Computed values

Calculations on BaLaBiCl8 (C2) with DFT-PBEsol yield a harmonic mean of the directional hole effective masses of 1.661 m0. Calculations on the (100) surface of ordered W₀.₅Mo₀.₅Si₂ (C2/m, No. 12) (3.9 Å thick layer) with AM05 yield a N(E) within ~0.2 eV of EF of 1.140 states/eV per atom. With DFT (LDA), we obtain for the (112̄0) surface of ordered In₀.₅Al₀.₅As₀.₅Sb₀.₅ (R3m, No. 160) (7.9 Å thick layer) a surface energy of 0.53 J m⁻². Calculations on the (100) surface of AlCo (Pmmn, No. 59) (6.7 Å thick layer) with DFT-PBE yield a N(E) within ~0.2 eV of EF of 1.224 states/eV per atom, a near-EF spin polarization of -42.14 % and a highest spin magnetic moment among all atomic sites of 1.259 Bohr magnetons. Measurements on RuGe0.5Si0.5 (alloy, P213) find a band gap of 0.2 eV (electrical transport). Calculations on ordered RuGe₀.₅Si₀.₅ (P2₁, No. 4) with DFT-PBEsol yield a computed Eg of 0.15 eV. Calculations on the neutral point defect V(I) in BaIO₂Sc (Cmcm, No. 63) (vs. pure elements, 30 atoms/cell) with DFT-PBE (remark: doubtful: it includes the strain energy of another functional's geometry) yield an E_form of 3.23 eV. When Fe (Im-3m) is measured, a = 2.86 Å and the density is 7.85 g/cm³ (α (bcc)). With DFT-PBEsol, we obtain for α-Fe a cell parameter a of 2.791 Å, a mass density of 8.531 g/cm^3, an average nearest-neighbor distance of 2.417 Å and a minimum interatomic distance of 2.417 Å. With DFT (LDA), we obtain for the (001) surface of Fe₃Ni₂ (Immm, No. 71) (19.7 Å thick layer) a N(E) within ~0.2 eV of EF of 1.154 states/eV per atom, a near-EF spin polarization of -19.63 % and a highest spin magnetic moment among all atomic sites of 2.442 Bohr magnetons.